According to DFT (PBEsol), orthorhombic ordered In0.5Ga0.25Al0.25P (Amm2) has a volume of 22.7 Å³ per atom. According to r²SCAN+SOC, Sc2Co3Ga (R-3m) (at 5 GPa) has a volume of 13.4 Å³ per atom. According to DFT (PBEsol), orthorhombic HfLa2O5 (Cmcm) has a volume of 17.2 Å³ per atom. According to DFT (PBEsol), Ca2SSe (R3m) has a volume of 24.0 Å³ per atom. At the r2SCAN meta-GGA level, tetragonal ordered Cd0.25Zn0.75Te (P-4m2) (+1.6% (001) biaxial strain) shows a volume of 30.5 Å³ per atom. According to DFT (PBEsol), A15 Ti3Sb has a volume of 17.1 Å³ per atom. Measurements on it find a volume of 17.76 Å³/atom (diffraction). At the r2SCAN meta-GGA level, In2AlBAs4 (Amm2) shows a volume of 23.0 Å³ per atom. At the r²SCAN+D3(BJ)-ATM+SOC level, monoclinic K4H4TeSSe2 (Cm) shows a volume of 25.8 Å³ per atom. According to r2SCAN meta-GGA, orthorhombic Ga2InBP3Sb (Amm2) has a volume of 21.1 Å³ per atom. At the r2SCAN meta-GGA level, EuGe2-type barium silicide (-0.75% (11-20) biaxial strain) shows a volume of 25.3 Å³ per atom. Experimentally, unstrained BaSi2 (P-3m1) has a volume of 25.20 Å³/atom (diffraction). According to r2SCAN meta-GGA, tetragonal InCuCo2 (P4/mmm) has a volume of 13.6 Å³ per atom. According to MACE-MPA-0 (machine-learned potential), tetragonal Mn2BaGe2 (I4/mmm) has a volume of 21.2 Å³ per atom.